orthorhombic CsPbBr3 in Pnma by SevenNet-0 (machine-learned potential) → mean atomic volume 40.8 Å³/atom [expt.: volume 39.83 Å³/atom (diffraction)]
LaCdPS in No. 166 by PET-MAD-S 1.6 (machine-learned potential) → B0 58 GPa
Ba3P2O2Se6 in P-3m1 by GW (G0W0@PBEsol) → calculated bandgap 2.42 eV
AgInSe2 (silver indium selenide) in No. 84 by GGA-PBEsol (remark: doubtful: it relaxed to a cell whose proportions differ from the given one's by over 8%) → harmonic average of the effective mass of holes over crystal directions 0.739 m₀, elastic stiffness coefficient c11 10.25 GPa, elastic stiffness coefficient c12 4.37 GPa, elastic stiffness coefficient c13 2.49 GPa, elastic stiffness coefficient c33 38.80 GPa
RbSiO in No. 139 by GGA-PBEsol → mean atomic volume 25.3 Å³/atom
anticotunnite lithium oxide, at 16 gigapascals by GGA-PBEsol → harmonic average of the effective mass of holes over crystal directions 1.455 m₀
dimorphite (tetraarsenic trisulfide), +1% biaxial strain parallel to (001) by SevenNet-0+D3(BJ) (machine-learned potential) (remark: doubtful: it relaxed to a cell whose proportions differ from the given one's by over 8%) → strain energy 0.241 meV atom⁻¹, average in-plane stress (σxx + σyy)/2 (tensile > 0) 0.153 GPa
K2PdS2 in No. 71 by LDA (VWN) → calculated bandgap 0.92 eV
Cd2HgZnS4 in Pm, Pm order with 62% unlike pairs by r²SCAN → unit cell dimension a 6.678 Å, b-axis lattice constant 4.063 Å, unit-cell edge length c 7.085 Å, mass density 5.347 g/cm3, average nearest-neighbor distance 2.446 Å
BaSrHg2Sb2 in No. 164, at 4 gigapascals by GGA-PBEsol → mean atomic volume 27.8 Å³/atom
KRhSe2 in No. 166 by GGA-PBEsol → formation enthalpy -0.73 eV/atom
delafossite YCuO2 in R-3m, -2.4% biaxial strain in the (10-10) plane by GW (G0W0@PBE) → calculated minimum direct band gap 3.765 eV
UNi2Ge2 in No. 139, +1% biaxial strain parallel to (100) by HSE → net magnetization 0.00 μB per atom
La4PdAg3 in Pmm2, -1.5% biaxial strain in the (001) plane by HSE → mean atomic volume 28.1 Å³/atom
V2Nb2CN in No. 156 by vdW-DF-C09 → DOS near EF (about ±0.2 eV) 0.474 states/eV per atom
Nb3TaVN5 in Cm, -2% biaxial strain in the (001) plane by r²SCAN → unit cell dimension a 7.441 Å, b-axis lattice constant 2.862 Å, unit-cell edge length c 9.974 Å, mass density 9.501 g/cm3, average nearest-neighbor distance 2.147 Å, minimum first-shell coordination distance d_min of Nb 2.133 Å
Al5MoRh4 in No. 123 by DFT-LDA → DOS near EF (about ±0.2 eV) 0.517 states/eV per atom, largest local spin magnetic moment μ_spin 0.000 μB
Pd5Bi in Cmme, +2.25% uniaxial strain along [100], other dimensions held by r2SCAN+SOC → DOS near EF (about ±0.4 eV) 0.730 states/eV per atom
V2Mn4GeSi in P4/mmm, P4/mmm order with 67% unlike pairs by GGA-PBEsol → mean atomic volume 11.3 Å³/atom
Sr2CoZnO2S2 in No. 156 by r²SCAN → onset energy of strong light absorption (abs. coeff. 10/μm) 3.430 eV, reflectance at 589 nm 15.10 %, n(589 nm) 2.254, k at 589 nm 0.177, n(193 nm) 2.126, k at 193 nm 1.186
Co7Al2 in No. 164 by PET-OMat-S (machine-learned potential) → B0 178 GPa
Cr5Rh in No. 123 by GGA-PBEsol (remark: doubtful) → formation enthalpy 0.06 eV/atom
PtNi3Cu2 in No. 164 by MVS → calculated bandgap 0.00 eV
CdSc2SiO6 in No. 146 by r²SCAN (remark: doubtful) → harmonic average of the effective mass of holes over crystal directions 3.498 m₀